Calculated properties

## tetragonal Cs₃AlF₆ (tricesium hexafluoroaluminate) in I4/mmm
HSE06 results
V/N: 21 Å³ per atom
observed: Cs3AlF6 (Fm-3m): volume = 20.26 Å³/atom (diffraction)

## tetragonal Co₄Cu₃ in I4/mmm
MACE-MPA-0 (machine-learned potential) results
V/N: 11 Å³ per atom

## RbKZrCl6 in I-4
LAK results
V/N: 28 Å³ per atom

## orthorhombic GePb₂SSn₂Te₄ in Imm2, -1% equibiaxial strain in (001)
PBEsol results
V/N: 29 Å³ per atom

## monoclinic ordered SrMgZn₀.₅Hg₁.₅Si₂ in Cm, Cm atomic arrangement with 50% mixed pairs
r2SCAN results
V/N: 22 Å³ per atom

## tetragonal B₂In₃Sb₅ in I4̄m2
PET-OMat-S (machine-learned potential) results
V/N: 28 Å³ per atom

## tetragonal Fr₂H₄Ni in I4/mmm
r2SCAN results
V/N: 24 Å³ per atom

## HfTiGe2O8 in I-4
vdW-DF2 results
V/N: 11 Å³ per atom

## rhombohedral ZnTiO₃ (zinc metatitanate) in R3̄, R3̄ atomic arrangement with 38% mixed pairs
PBEsol results
V/N: 10 Å³ per atom

## cubic ClF₃Ta in Pm3̄m
LDA results
V/N: 13 Å³ per atom

## SnFe3 in Pm-3m
OFR2 results
V/N: 13 Å³ per atom
observed: SnFe3 (P63/mmc): volume = 13.98 Å³/atom (diffraction)

## orthorhombic CsI₄MgRb in Cmcm
vdW-DF2 results
V/N: 47 Å³ per atom